crystal	space group	case	measured	theory	remark	result
Ba2FeMoO6	P4/mmm	P4/mmm order with 67% unlike pairs	-	PBEsol	-	density 6.692 g/cm³; mean distance to the nearest neighbour 2.128 Å
SnSiC2	P-4m2	+2.4% biaxial strain in the (001) plane	-	MACE-MPA-0 (machine-learned potential)	-	energy relative to the unstrained cell 10.14 meV/atom; mean in-plane stress, positive in tension 5.013 GPa
Ga2Al2N3As	Cm, monoclinic	-	-	r²SCAN	-	density of states within about 0.2 eV of the Fermi level 0.026 states/eV per atom
Sb2Si2O7	Fd-3m, cubic	-	-	SevenNet-0 (machine-learned potential)	-	lowest optical phonon at the zone centre (negative if imaginary) -257.9 cm⁻¹
LaAg2	P6/mmm, hexagonal	-	-	r²SCAN	-	volume 24.7 Å³ per atom
YGa3O6	R3, rhombohedral	-	-	MACE-MPA-0+D3(BJ) (machine-learned potential)	-	energy of formation -2.45 eV per atom
Sn2CGe	P-6m2	-	-	LDA	without LO-TO splitting	top optical phonon 357 cm⁻¹
Ta2O5	Cmmm	+2% biaxial strain in the (100) plane	unstrained Ta2O5 (Amm2): band gap = 4.0 eV (powder, diffuse reflectance)	HSE06@PBE	-	computed smallest direct gap 4.458 eV